Computed values

1. Zr2SSeTe2 [P3m1], -3% biaxial strain in the (0001) plane: r²SCAN+rVV10 volume 26.5 Å³ per atom
2. AgCoBa2C [P4/mmm, No. 123], at 1.5 GPa: vdW-DF2 volume 26.3 Å³ per atom
3. white tin (Sn), +1.5% uniaxial strain along [100]: MS-B86bl volume 27.3 Å³ per atom [experiment: unstrained Sn (I41/amd): volume = 27.05 Å³/atom (diffraction)]
4. Nb3Ta2TiN6 [P3m1, No. 156]: r²SCAN+D3(BJ) volume 10.5 Å³ per atom
5. Ta3W5 [Cmmm]: EAM (force field) volume 16.5 Å³ per atom
6. Pd2PtSc [P4/mmm, No. 123]: MACE-MPA-0 (machine-learned potential) volume 16.3 Å³ per atom
7. Sc2Sr3O5S [P4/mmm, No. 123], +2.25% biaxial strain in the (001) plane: PET-MAD-S 1.6 (machine-learned potential) volume 16.6 Å³ per atom
8. Li2CdSnTe3Se [Cm]: DFT-HSE06 volume 31.0 Å³ per atom
9. ZnMg4S2Se3 [Imm2, No. 44], -0.75% biaxial strain in the (001) plane: PET-MAD-S 1.6 (machine-learned potential) volume 24.0 Å³ per atom
10. 3C-SiC: DFT (LDA) volume 10.2 Å³ per atom [experiment: volume = 10.35 Å³/atom (diffraction)]
11. AuY [Cmcm, No. 63]: r²SCAN+SOC volume 23.6 Å³ per atom [experiment: AuY (Pm-3m): volume = 22.54 Å³/atom (diffraction)]
12. BiSb3P4S4 [P1, No. 1]: DFT (LDA) volume 24.1 Å³ per atom